{"formula": "ZnGeO3", "sg": "Amm2", "xc": "DFT (PBEsol)", "volume [Å³ per atom]": 14}
{"formula": "Na2K2SSe", "sg": "P4mm", "xc": "GW (G0W0@r2SCAN)", "calculated band gap [eV]": 3.2}
{"formula": "CaScSb", "sg": "I4/mmm", "xc": "MS-PBEl", "density of states within about 0.2 eV of the Fermi level [states/eV per atom]": 1.086}
{"formula": "W3VC2N2", "sg": "R-3m", "xc": "SCAN", "density of states within about 0.2 eV of the Fermi level [states/eV per atom]": 0.604}
{"formula": "SrZnO2", "sg": "R-3m", "case": "+2.4% biaxial strain in the (0001) plane", "xc": "PBEsol+D3(BJ)", "volume [Å³ per atom]": 19, "lab value": "unstrained SrZnO2 (Pnma): volume = 13.90 Å³/atom (diffraction)"}
{"formula": "NiSe", "sg": "R-3m", "case": "on the lattice of NiTe", "xc": "BEEF-vdW", "remark": "without LO-TO splitting", "top optical phonon [cm⁻¹]": 261}
{"formula": "NaGeP", "sg": "R3m", "xc": "PET-OMat-S (machine-learned potential)", "elastic constant C44 [GPa]": 14.59, "Poisson's ratio (Hill average)": 0.232, "longitudinal speed of sound in a polycrystal [km/s]": 4.735, "transverse speed of sound in a polycrystal [km/s]": 2.796, "elastic Debye temperature [K]": 328.0}
{"formula": "Ba6BiSb2Br3", "sg": "C2/m", "xc": "SevenNet-0 (machine-learned potential)", "transverse speed of sound in a polycrystal [km/s]": 1.796, "elastic Debye temperature [K]": 172.4}
{"formula": "Cu2CdTiS2Se2", "sg": "Fmm2", "xc": "r2SCAN meta-GGA", "remark": "without LO-TO splitting", "top optical phonon [cm⁻¹]": 397}
{"formula": "TiCr2CN2", "sg": "P3m1", "xc": "DFT (PBEsol)", "transverse speed of sound in a polycrystal [km/s]": 5.781, "elastic Debye temperature [K]": 936.6}
{"formula": "Ba4PdP", "sg": "P2/m", "xc": "HSE06 hybrid DFT", "calculated band gap [eV]": 0.0}
{"formula": "BeCd3Te4", "sg": "I-42m", "xc": "PET-OMAD-S (machine-learned potential)", "energy of formation [eV per atom]": -0.4}
{"formula": "KNaO", "sg": "P4/nmm", "xc": "DFT (PBEsol)", "volume [Å³ per atom]": 16}
{"formula": "TiRhGe", "sg": "P63/mmc", "xc": "HSE06 hybrid DFT", "density of states within about 0.2 eV of the Fermi level [states/eV per atom]": 0.392, "shear modulus (Hill average) [GPa]": 65.90, "Young's modulus (Hill average) [GPa]": 177.8, "elastic constant C11 [GPa]": 345.4, "elastic constant C12 [GPa]": 162.0, "elastic constant C13 [GPa]": 124.9}
{"formula": "Y3ScO6", "sg": "R-3", "case": "-2% uniaxial strain along [11-20]", "xc": "r2SCAN meta-GGA", "remark": "without LO-TO splitting", "top optical phonon [cm⁻¹]": 647}
{"formula": "NiAlGe", "sg": "F-43m", "case": "+0.8% uniaxial strain along [110]", "xc": "HSE06 hybrid DFT", "density of states within about 0.2 eV of the Fermi level [states/eV per atom]": 0.271, "mean Fermi velocity [10⁵ m/s]": 11.15, "energy relative to the unstrained cell [meV/atom]": 0.173, "uniaxial stress, positive in tension [GPa]": 0.926}